C5H22B11NSn (P-1): calculated and measured properties

### Volume
| source | value | notes |
|---|---|---|
| experiment | 9.29 Å³/atom | 150 K, diffraction |
| r2SCAN+rVV10 | 8.79 Å³/atom | calculated |